According to DFT (LDA), CoCuAl2 [P4/mmm] has a near-Fermi-level density of states (DOS, window half-width ≈ 0.2 eV) of 0.526 states/eV per atom, an average electron speed at the Fermi level of 4.496 10⁵ m/s and a maximum local spin moment of 0.000 μ_B.

At the rev-vdW-DF2 level, LaNiSi [I41md] shows a volume of 20.2 Å³/atom.

At the DFT-PBEsol level, In4AlPN4 [Imm2] shows a shear modulus (VRH average) of 51.43 GPa, a polycrystalline Young's modulus (Hill) of 135.4 GPa, a highest Γ-point phonon frequency of the simulation cell of 657.1 cm^-1, a ΔE_mix vs. Imm2 In₄AlP₅ and Imm2 In₄AlN₅ of 92.90 meV atom⁻¹, a Poisson's ratio (Hill) of 0.316 and a Vickers hardness predicted by an empirical model of 7.766 GPa.

According to DFT-PBEsol, Ag3Al5 [Cmm2] has a near-Fermi-level density of states (DOS, window half-width ≈ 0.2 eV) of 0.358 states/eV per atom.

According to PET-OMAD-S (machine-learned potential), Hf1 Mg1 Zn4 [P6/mmm] has a shear modulus (VRH average) of 45.11 GPa, a polycrystalline Young's modulus (Hill) of 112.9 GPa, an elastic constant C11 of 180.2 GPa, an elastic constant C12 of 47.47 GPa, an elastic constant C13 of 29.65 GPa and an elastic constant C33 of 122.2 GPa.

According to r2SCAN+D3(BJ), copper iodide (CuI) [P3̄m1] has a volume of 26.2 Å³/atom. Experiment gives CuI (F-43m) a volume of 27.74 Å³/atom (diffraction).

According to r2SCAN+rVV10, WTeSe4 [P2/m] has a volume of 25.2 Å³/atom.

At the r2SCAN+D4 level, Ag1 Cs3 K2 Sb2 [R3̄m] shows a calculated Eg^dir of 1.866 eV.